1. Nb8C3N5 in Amm2, +1.5% uniaxial strain along [010]: DFT (PBEsol) distance from Nb to its farthest first-shell neighbor 2.267 Å, mean strain normal to the load axis -0.245 %
2. full-Heusler VMn2Si: DFT (r2SCAN) (remark: doubtful) net spin moment 1.18 μB/atom
3. ordered Si0.1Ge0.9 in R3m: DFT (PBE) volume per atom 23.7 Å³ per atom
4. ordered FeS0.5Te0.5, two-dimensional structure, +4.8% uniaxial strain in its plane, at right angles to a shortest lattice vector, other dimensions held: MS2 density of states N(E) averaged over approximately E_F ± 0.2 eV 0.653 states/eV per atom
5. Sr2TiSnO6 in Pmm2: DFT (PBE) density 5.517 g/cm3, average distance from each atom to its closest neighbor 2.109 Å, lattice parameter along the a axis 4.032 Å, cell parameter along the b axis 8.014 Å, c 4.079 Å, Sr-site bond length averaged over the 12 nearest neighbours 2.859 Å
6. ordered Sc0.8Al0.2N in R-3m: MACE-MPA-0 (machine-learned potential) elastic modulus C44 141.1 GPa, Voigt-Reuss-Hill Poisson ratio ν_VRH 0.209, polycrystalline longitudinal sound velocity 9.855 km/s, transverse sound velocity v_t of the polycrystalline aggregate 5.977 km/s, Debye temperature Θ_D from the average sound velocity 887.0 K
7. L10 NiFe in P4/mmm: DFT (PBEsol) lattice parameter along the a axis 2.467 Å, c 3.534 Å, density 8.844 g/cm3, average distance from each atom to its closest neighbor 2.467 Å, shortest Fe–neighbor distance in the first coordination shell 2.467 Å, distance from Fe to its farthest first-shell neighbor 2.483 Å [observed: a = 2.533, c = 3.582 Å (tetrataenite, tetraauricupride type, primitive tetragonal cell, Z=1); NiFe (tetrataenite, P4/mmm): density 8.28 g/cm³]
8. Pb7SiC8 in P3m1: rev-vdW-DF2 density of states N(E) averaged over approximately E_F ± 0.4 eV 0.217 states/eV per atom
9. B2 AlRu, on the lattice of TiRu: r²SCAN+SOC elastic modulus C44 100.5 GPa, Voigt-Reuss-Hill Poisson ratio ν_VRH 0.252, polycrystalline longitudinal sound velocity 6.042 km/s, transverse sound velocity v_t of the polycrystalline aggregate 3.478 km/s, Debye temperature Θ_D from the average sound velocity 472.4 K [observed: unstrained AlRu (Pm-3m): Poisson's ratio 0.28 (polycrystal, experimental column of Table 8)]
10. laurite (RuS2): PET-MAD-S 1.6 (machine-learned potential) shear modulus (VRH average) 114.2 GPa, isotropic Young's modulus in the Voigt–Reuss–Hill (VRH) scheme 278.6 GPa, elastic modulus C11 374.5 GPa, elastic modulus C12 61.07 GPa, elastic modulus C44 92.21 GPa, Voigt-Reuss-Hill Poisson ratio ν_VRH 0.220
11. rhombohedral Al4C3, +1.5% biaxial strain in the (0001) plane: PET-MAD-S 1.6+D3(BJ) (machine-learned potential) lowest zone-center optical phonon frequency (negative if imaginary) 174.4 cm⁻¹
12. HfZrN2O in Cm, +4.5% biaxial strain in the (010) plane, other dimensions held: DFT (LDA) hole effective mass (harmonic mean over directions) 1.043 m0
13. ordered Mg0.75Zn0.25O in Pm-3m, -0.5% uniaxial strain along [110]: GW (G0W0 from PBE) calculated lowest direct bandgap 5.174 eV
14. FeI2, two-dimensional structure, +2% biaxial strain in its plane: DFT (r2SCAN) (remark: not the ground state) net spin moment 1.33 μB/atom
15. TaNb2N3 in Immm: DFT (LDA) volume per atom 10.4 Å³ per atom
16. wurtzite GaAs in P63mc: WC (remark: doubtful: the gap is so narrow that the bands may be crossed or inverted) calculated band gap E_g 0.10 eV [observed: GaAs (sphalerite, F-43m): band gap 1.42 eV (298 K)]
17. PdMoTe4 in P-3m1, at 1 GPa: rev-vdW-DF2 volume per atom 24.8 Å³ per atom
18. GaTaCGe in P3m1, at 1.5 GPa: DFT (r2SCAN) density of states N(E) averaged over approximately E_F ± 0.2 eV 0.352 states/eV per atom
19. ordered W0.5Mo0.5Se2 in P-6m2, +0.8% biaxial strain in the (0001) plane: PET-OMat-S+D3(BJ) (machine-learned potential) volume per atom 20.1 Å³ per atom
20. Ta2WC3 in C2/m: DFT (PBEsol) bulk modulus B 360 GPa
21. Cd2Sc2InGaO8 in C2/m, -1% biaxial strain in the (010) plane: SCAN (remark: doubtful) hole effective mass (harmonic mean over directions) 1.510 m0
22. Sc2InGa2N5 in R-3m: DFT (PBEsol) volume per atom 10.8 Å³ per atom
23. Hf5SiN8 in I-4: PET-OMat-S (machine-learned potential) volume per atom 13.2 Å³ per atom
24. La2ScAlO6 in I4/m, +2% uniaxial strain along [100], other dimensions held: DFT (PBEsol) average distance from each atom to its closest neighbor 2.038 Å, shortest Al–neighbor distance in the first coordination shell 1.882 Å, distance from Al to its farthest first-shell neighbor 1.942 Å
25. ordered Zr0.5Ti0.5O2 in P21/m, -1.5% biaxial strain in the (100) plane: DFT (PBE) distance from O to its farthest first-shell neighbor 2.189 Å, out-of-plane strain ε_⊥ for the (100) orientation 0.840 %
26. A15 Mo3Ga in Pm-3n: PBEsol+SOC density of states N(E) averaged over approximately E_F ± 0.2 eV 0.459 states/eV per atom
27. NbWO4 in I-4m2: DFT (r2SCAN) density of states N(E) averaged over approximately E_F ± 0.2 eV 0.229 states/eV per atom
28. Cd5Hg3S7Se in R3m, +1.5% uniaxial strain along [0001]: DFT (PBE) mean strain normal to the load axis -0.441 %
29. Cu2CdSnO4 in P-3m1, at 4 GPa: PBEsol+D3(BJ) net spin moment 0.00 μB/atom
30. Al2SeS in R3m: PBE+D3 elastic modulus C13 10.22 GPa, elastic modulus C33 37.31 GPa, elastic modulus C44 8.65 GPa
31. BaTiO3 in Pm-3m: PBE+U volume per atom 13.3 Å³ per atom [observed: volume 12.86 Å³/atom (diffraction)]
32. InScAl2N4 in P3m1: rVV10 electron band mass 0.27 m0